Calculated properties

Formula & Symmetry & Theory & Remark & Result & experimental value \\
\hline
Na3Li(SO4)2·6H2O & R3c & r²SCAN & - & cohesive energy 3.91 eV per atom & - \\
cubic zirconia & - & vdW-DF-cx & - & energy of formation -3.54 eV per atom & ZrO2 (phase not stated): formation enthalpy = -1100.6 kJ/mol (298 K) \\
huanzalaite (magnesium tungstate) & - & GGA-PBE & without LO-TO splitting & top optical phonon 883 cm⁻¹ & highest zone-centre phonon = 916.8 cm⁻¹ (wolframite, 298 K, highest Raman-active mode, Ag; infrared modes not listed, Raman spectroscopy) \\
hcp holmium & - & PBE+D3 & - & isotropic shear modulus 28.4 GPa; isotropic Young's modulus 69.9 GPa; isotropic Poisson's ratio 0.231; elastic constant C11 77.6 GPa; elastic constant C12 21.3 GPa; elastic constant C13 25.7 GPa & shear modulus = 27.24 GPa, Young's modulus = 67 GPa (298 K), Poisson's ratio = 0.26 (hcp), C11 = 76.12 GPa (α, hcp, single crystal, 300 K, adiabatic), C12 = 25.6 GPa (295 K, measured values compiled by Hearmon), C13 = 21.5 GPa (hcp, 300 K) \\
CsPbI$_{2}$Br & Pnma, no. 62 & PBE0 & - & lattice constant a 9.063 Å; lattice constant b 11.750 Å; lattice constant c 8.723 Å & - \\
CsErZnTe$_{3}$ & Cmcm, no. 63 & r2SCAN+rVV10 & - & volume 35.0 Å³ per atom & volume = 35.01 Å³/atom (153 K, diffraction) \\
potassium tungstate & C2/m, no. 12 & rVV10 & - & volume 18.2 Å³ per atom & volume = 18.36 Å³/atom (diffraction) \\
Pd2Ga & Pnma & OFR2 & - & lattice constant a 5.499 Å; lattice constant b 4.039 Å; lattice constant c 7.773 Å & a = 5.483, b = 4.056, c = 7.786 Å (295 K, diffraction, on the paper's own axes) \\